Simulation summary

Q: What does r2SCAN give for GaIn2Sb3 [No. 44] (uniaxial [010] strain of +1.6%)?
A: The strain energy E_s is 1.512 meV per atom and the uniaxial tensile stress (negative in compression) is 1.072 GPa.

Task: estimate the PBE result for AuCl6Cs2In [No. 31].
Answer: longest center-to-vertex distance in the Cl coordination polyhedron 2.746 Å

Q: What does MACE-MPA-0 (machine-learned potential) give for Al2BiO6Ti [No. 155]?
A: The ΔH_f is -2.5 eV per atom.

Q: What does PBEsol give for N3Nb2Ti [No. 12] (+1.5% biaxial strain in (001), no Poisson relaxation)?
A: The density of states within about 0.4 eV of the Fermi energy is 0.458 states/eV per atom, the strain energy E_s is 10.62 meV per atom and the average in-plane stress (σ_xx + σ_yy)/2 (tensile > 0) is 10.69 GPa.

When unstrained CoPd (alloy, Fm-3m) is measured, the ordered moment is 2 μB (for Co, neutron diffuse scattering).
Task: estimate the PBEsol result for CoPd [No. 187] (in the CoCu lattice).
Answer: density of states within about 0.2 eV of the Fermi energy 0.867 states/eV per atom, ⟨v_F⟩ 4.077 10⁵ m/s, spin polarization around the Fermi energy -61.00 % and largest local magnetic moment (spin contribution) 1.737 μB

Q: What does PBEsol give for Ge3Si2Sn [No. 156]?
A: The average volume per atom is 24 Å3/atom.

Task: estimate the LAK result for C3GePb4 [No. 156] (remark: doubtful: it includes the strain energy of another functional's geometry).
Answer: ΔH_f 1.3 eV per atom

Task: estimate the PBE result for CGeSi2 [No. 31] (-2.25% isotropic strain within the (001) plane) (remark: doubtful).
Answer: strain energy E_s 10.29 meV per atom

Task: estimate the PBEsol result for an isolated sheet of Hf2SSe3.
Answer: hole eff. mass (directional harmonic avg.) 0.189 m0

Task: estimate the PBEsol result for an isolated sheet of HfSTe3W (in the WMoSTe3 lattice) (remark: doubtful).
Answer: workfunction 4.7 eV

Task: estimate the PBE+U result for Co2Cs2O7P2 [No. 44].
Answer: average volume per atom 18 Å3/atom

Task: estimate the PBEsol result for HfN3TiZr [No. 156] (-3% isotropic strain within the (0001) plane).
Answer: density of states within about 0.2 eV of the Fermi energy 0.327 states/eV per atom, strain energy E_s 29.98 meV per atom and average in-plane stress (σ_xx + σ_yy)/2 (tensile > 0) -15.59 GPa

Task: estimate the PBEsol result for Ag3Ga2Zn3 [No. 25] (remark: doubtful: it includes the strain energy of another functional's geometry).
Answer: ΔH_f 0.0 eV per atom

Q: What does PBE give for Pb2SSe [No. 166]?
A: The relative energy E_rel (reference: R3m structure) is -179.2 meV per atom.

Task: estimate the PBE result for Mo4V [No. 69].
Answer: density of states within about 0.2 eV of the Fermi energy 0.555 states/eV per atom

Task: estimate the r2SCAN result for PbSi [No. 186] (remark: doubtful).
Answer: density of states within about 0.2 eV of the Fermi energy 0.043 states/eV per atom